Simulation summary

With r2SCAN+SOC, we obtain for LaOH (Fddd, orthorhombic) (P = 6 GPa) a computed smallest direct gap of 2.647 eV.

With DFT-PBE, we obtain for BaAuTeF (P4/nmm, tetragonal) a computed band gap of 0.68 eV.

In experiments on BaF2 (Pnma), the refractive index is 1.518 (9-coordinated Ba, at 589 nm, mean over crystal directions if anisotropic). In experiments on BaF2 (Fm-3m), the electronic permittivity is 2.15. Calculations on orthorhombic BaF2 with DFT-r2SCAN yield a lowest optical phonon at the zone centre (negative if imaginary) of 42.59 cm⁻¹, a mean electronic relative permittivity of 2.456 and a long-wavelength refractive index (mean over directions) of 1.567.

When ScN (Fm-3m) is measured, the volume is 10.94 Å³/atom (diffraction). With PET-OMAD-S+D3(BJ) (machine-learned potential), we obtain for h-ScN (P63/mmc) a volume of 12.8 Å³ per atom.

With GFN1-xTB (tight binding), we obtain for YAlGa6N8 (C2/m, monoclinic) a volume of 10.7 Å³ per atom.

Calculations on InAlZnO4 (R3m) with MACE-MPA-0 (machine-learned potential) yield a volume of 11.6 Å³ per atom.

Calculations on GeC2O6 (C222, orthorhombic) with MACE-MPA-0 (machine-learned potential) (remark: without LO-TO splitting) yield a top optical phonon of 1123 cm⁻¹.

Calculations on ZnSbAsO (P4/nmm, tetragonal) (P = 3 GPa) with DFT-r2SCAN yield a lattice constant a of 3.859 Å, a lattice constant c of 8.838 Å, a density of 7.016 g/cm³ and a mean distance to the nearest neighbour of 2.388 Å.

With rSCAN, we obtain for TiSi (Cmmm) (+1.5% uniaxial strain along [001]) a density of states within about 0.2 eV of the Fermi level of 0.535 states/eV per atom.

With DFT-PBEsol, we obtain for ordered Ba0.5Sr0.5ZrO3 (Amm2, orthorhombic) an energy of formation of -3.38 eV per atom.

Calculations on Hf8C3N3 (C2/m, monoclinic) with PET-OMAD-S (machine-learned potential) yield a bulk modulus of 205 GPa.

With DFT-PBEsol, we obtain for YAlGa (Cmcm, orthorhombic) a density of 5.073 g/cm³, a mean distance to the nearest neighbour of 2.777 Å, a lattice constant a of 4.027 Å, a lattice constant b of 10.47 Å, a lattice constant c of 5.764 Å and a mean distance from the Ga site to its 9 nearest neighbours of 2.871 Å.

Calculations on ordered Nb0.25Ta0.75P (Pm, monoclinic) with DFT-PBE yield a lattice constant a of 6.046 Å, a lattice constant b of 3.359 Å, a lattice constant c of 6.419 Å, a density of 9.676 g/cm³, a mean distance to the nearest neighbour of 2.498 Å and a β of the conventional cell of 90.02 °.

With DFT-PBEsol, we obtain for Sc5GaN6 (P2/m, monoclinic) (remark: doubtful: the gap is so narrow that the bands may be inverted) a mean electron mass of 0.20 electron masses.

Calculations on SnGeO4 (Pmn21) (+2% biaxial strain in the (010) plane) with DFT-PBE yield a mean electron mass of 0.16 electron masses.

With DFT (LDA), we obtain for Au2Ag (P63/mmc, hexagonal) a density of states within about 0.2 eV of the Fermi level of 0.255 states/eV per atom.

With DFT-PBEsol, we obtain for SrPbHf2O6 (Fm-3m, cubic) (with the lattice vectors of SrCaHf2O6) (remark: doubtful) a hole mass (harmonic mean over directions) of 1.436 m_e.

Calculations on LuTaO4 (P-4m2, tetragonal) with DFT-PBE (remark: doubtful) yield a mean distance to the nearest neighbour of 2.062 Å.

Calculations on Sr2ZrPbO6 (P4/m, tetragonal) (with the lattice vectors of Sr2ZrSnO6) with DFT-PBEsol yield a mean distance to the nearest neighbour of 2.159 Å and a mean distance from the Pb site to its 6 nearest neighbours of 2.110 Å.

With rSCAN, we obtain for Ti4VCN4 (Immm, orthorhombic) ((001) in-plane biaxial strain of +1.6%) a density of states within about 0.2 eV of the Fermi level of 0.490 states/eV per atom.

With PBE+U, we obtain for Li16EuAl12 (I-43m, cubic) a largest spin moment on one atom of 6.700 μB.

With DFT-PBEsol, we obtain for HfMo3N4 (P-3m1, trigonal) a lattice constant a of 2.876 Å, a lattice constant c of 11.40 Å, a density of 10.62 g/cm³, a mean distance to the nearest neighbour of 2.176 Å, a shortest distance from N to its first shell of neighbours of 2.165 Å and a longest distance from N to its first shell of neighbours of 2.244 Å.

Calculations on CrNbO4 (Cmmm) (spins ferromagnetic) with PBEsol+U yield a largest spin moment on one atom of 2.948 μB.

Calculations on Sn3S4Se2 (P3m1, trigonal) (+3.6% (0001) biaxial strain, out-of-plane dimension fixed) with LAK yield a computed smallest direct gap of 1.401 eV.

With DFT-r2SCAN, we obtain for Pb2ScTaO6 (Amm2, orthorhombic) a computed band gap of 3.29 eV.

Calculations on Mg2OsH6 (Fm-3m, cubic) (+3% (111) biaxial strain, out-of-plane dimension fixed) with DFT-PBEsol yield an energy relative to the unstrained cell of 8.089 meV/atom and a mean in-plane stress, positive in tension of 5.318 GPa.

Calculations on a 2D slab of InSe (uniaxial strain of -0.8% in the sheet plane, transverse to the shortest primitive vector) with DFT-PBEsol yield a computed smallest direct gap of 1.799 eV.

With DFT-PBE, we obtain for H2YGaO4 (Pm) (remark: doubtful) a hole mass (harmonic mean over directions) of 2.857 m_e.

When In0.5Ga0.5N (alloy, wurtzite, P63mc) is measured, the band gap is 1.75 eV (film, 295 K, optical absorption). Calculations on ordered In0.5Ga0.5N (P3m1, trigonal) with DFT-HSE06 yield a computed band gap of 1.23 eV.

With DFT-PBE, we obtain for ordered Ba0.5Sr0.5TiS3 (P4/mmm, tetragonal) a density of states within about 0.2 eV of the Fermi level of 0.251 states/eV per atom.

Calculations on Ga2B3N3P2 (Cm) (at 5 GPa) with GLLB-SC yield a mean electron mass of 0.44 electron masses.

Calculations on BaV2Ta2O9 (Cmc21, orthorhombic) with PBE+U yield a net moment of 0.29 μB per atom.